First-principles data

crystal  space group  functional  result  expt.
hexagonal EuIn2As2  #194  r2SCAN meta-GGA  calculated band gap 0.00 eV  EuIn2As2 (P63/mmc): band gap = 0.1 eV (doped, infrared interband onset)
cubic lead hafnate  #221  PBE+rVV10L  volume 14.2 Å3/atom  PbHfO3 (Pbam): volume = 14.10 Å³/atom (100 K, diffraction)